At the PBE+D3(BJ) level, trigonal ordered Ga0.625Al0.375Se in No. 156 shows a volume of 24.5 Å³/atom.
At the GGA-PBEsol level, Ti5Al2C3 in R-3m (-0.5% biaxial strain in the (10-10) plane) shows a volume of 12.8 Å³/atom.
At the CHGNet 0.3.0 (machine-learned potential) level, tetragonal BaAl4 in No. 139 shows a volume of 23.9 Å³/atom.
At the GFN1-xTB (tight binding) level, zinc-blende indium phosphide in No. 216 shows a volume of 26.7 Å³/atom. Experiment gives it a volume of 25.27 Å³/atom (diffraction).
At the GGA-PBEsol level, orthorhombic Al4P2AsSb in No. 25 (+3% uniaxial strain along [001]) shows a volume of 23.3 Å³/atom.
At the GGA-PBE level, hexagonal W6ZnSiTe6 in No. 174 shows a volume of 24.0 Å³/atom.
According to GGA-PBE, monoclinic K8LiAlP4 in No. 12 (+0.5% biaxial strain in the (010) plane) has a volume of 36.5 Å³/atom.
According to PET-OMAD-S (machine-learned potential), monoclinic Al6N5As in No. 6 has a volume of 12.1 Å³/atom.
According to PET-MAD-S 1.6 (machine-learned potential), hexagonal V6BiSb in No. 187 (+3% biaxial strain in the (11-20) plane) has a volume of 16.4 Å³/atom.
According to GGA-PBEsol, Ni2Sn in P63/mmc (at 10 GPa) has a volume of 12.8 Å³/atom.
According to rigid-ion Morse (force field), monoclinic SrNiSi2O6 in No. 15 has a volume of 11.7 Å³/atom.
According to PBE+U, monoclinic AgMnSi3O8 in No. 7 has a volume of 14.4 Å³/atom.
At the GGA-PBE level, monoclinic HfTiGe2Si2 in No. 5 (+0.8% uniaxial strain along [001]) shows a volume of 16.2 Å³/atom.
At the MACE-MPA-0 (machine-learned potential) level, Ta3Nb3CN2 in P3m1 shows a volume of 13.6 Å³/atom.
At the r²SCAN level, Hf6NbC4N3 in R3m shows a volume of 12.0 Å³/atom.
At the GGA-PBEsol level, tetragonal Ni3Al5 in No. 123 (+2% biaxial strain in the (001) plane) shows a volume of 12.8 Å³/atom.